orthorhombic KNbO3: theory against experiment

### Polarization
| source | value | notes |
|---|---|---|
| r2SCAN | 47.3 μC/cm² | calculated |
| r2SCAN, at 0 K, by one route | 47.3 μC/cm² | calculated |
| measured | 37 μC/cm² | spontaneous polarisation |
| measured | 41 μC/cm² | spontaneous polarisation |

### Bulk modulus
| source | value | notes |
|---|---|---|
| PBE | 100.9 GPa | calculated |
| r2SCAN+rVV10 | 141 GPa | calculated |
| measured | 142 GPa | high-pressure X-ray diffraction |
| measured | 138 GPa | perovskite |

### Volume
| source | value | notes |
|---|---|---|
| r2SCAN-L | 13.05 Å³/atom | calculated |
| vdW-DF3-opt2 | 13 Å³/atom | calculated |
| PBE | 13.43 Å³/atom | calculated |
| r2SCAN | 13.02 Å³/atom | calculated |
| revTPSS | 13.15 Å³/atom | calculated |
| rSCAN | 12.95 Å³/atom | calculated |
| PW91 | 13.36 Å³/atom | calculated |
| vdW-DF3-opt1 | 12.86 Å³/atom | calculated |
| PET-OMat-S+D3(BJ) (machine-learned potential) | 13.35 Å³/atom | calculated |
| PBEsol | 12.83 Å³/atom | calculated |
| LDA | 12.46 Å³/atom | calculated |
| PET-OMAD-S (machine-learned potential) | 12.87 Å³/atom | calculated |
| r2SCAN+rVV10 | 12.86 Å³/atom | calculated |
| HSE06 | 12.96 Å³/atom | calculated |
| measured | 12.94 Å³/atom | diffraction |